Simulation summary

formula & space group & measured & method & remark & result \\
\hline
Fe7C3 & Pnma & - & MS2 & - & m$_{spin}$(Fe) 2.25 Bohr magnetons \\
dipotassium trimolybdate (K$_2$Mo$_3$O$_{10}$) & C2/c, #15 & - & BLYP & of the electrons alone, at long wavelengths & optical index n 1.72; birefringence 0.102 \\
Cs2ZnGe3Se8 & P212121 & a = 7.576, b = 12.619, c = 17.654 Å (293 K, diffraction, on the paper's own axes) & r2SCAN+D3 & - & a-axis length 7.587 Å; unit-cell edge length b 12.577 Å; lattice parameter c 17.687 Å \\
zinc-blende aluminium phosphide & F$\bar{4}$3m, #216 & zone-centre TO phonon 439.4 cm⁻¹ (zincblende, single crystal) & r2SCAN-L & - & TO phonon wavenumber at the Brillouin zone centre 437 cm^-1 \\
potassium lead chloride (KPb$_2$Cl$_5$) & P2$_1$/c, #14 & - & revTPSS & it relaxed far from the starting structure; without LO-TO splitting & ω$_{max}$(Γ) 210 cm^-1 \\
YbAs & Fm-3m & formation enthalpy -61.8 kcal/mol, or -1.34 eV/atom (NaCl structure) & optB88-vdW & - & enthalpy of formation -1.22 eV atom⁻¹ \\
defect stannite HgIn$_2$Te$_4$ & - & C33 44.7 GPa (defect stannite, single crystal, 77 K or room temperature, ultrasonic pulse superposition), C44 21.4 GPa (defect stannite, single crystal, 77 K, ultrasonic), C66 24.1 GPa (defect stannite, single crystal, ultrasonic pulse superposition) & vdW-DF2 & - & elastic modulus C$_{33}$ 28.3 GPa; elastic modulus C$_{44}$ 12.9 GPa; elastic modulus C$_{66}$ 18.4 GPa \\
pyrite-type NiSe2 & Pa-3 & - & revPBE & - & m$_{spin}$(Ni) 0.00 Bohr magnetons \\